DFT results

r²SCAN predicts that scandium oxide (Sc2O3) (R-3) has a lowest q = 0 optical phonon frequency ν_opt (minus sign if imaginary) of 195.0 1/cm, a lattice thermal conductivity (κ_xx + κ_yy + κ_zz)/3 at 300 K of 11.71 W m⁻¹ K⁻¹, a phonon thermal conductivity perpendicular to the c-axis at 300 K of 13.34 W m⁻¹ K⁻¹, a c-axis component of the lattice thermal conductivity tensor at 300 K of 8.460 W m⁻¹ K⁻¹ and a directionally averaged lattice thermal conductivity at 300 K without isotope scattering of 11.71 W m⁻¹ K⁻¹. Measurements on Sc2O3 (Ia-3) find a thermal conductivity of 18 W/(m K) (single crystal, undoped) and a thermal conductivity of 17 W/(m K) (polycrystal, 300 K). Measurements on Sc2O3 (bixbyite, Ia-3) find a thermal conductivity of 17 W/(m K) (298 K). HSEsol gives MgCo (P4/mmm) a calculated bandgap of 0.00 eV. r²SCAN gives Ge (P42/mnm) a theoretical density of 4.644 g cm⁻³, a mean nearest-neighbour (NN) spacing of 2.457 Å, a lattice constant a of 5.579 Å, a cell parameter along the c axis of 10.01 Å and a shortest Ge–X distance (X any atom) of 2.457 Å. Experimentally, Ge (phase not stated) has a density of 5.33 g/cm³ (77 K). HSE06 gives Mg3HgSSe3 (Amm2) a volume of 26.2 Å^3/atom.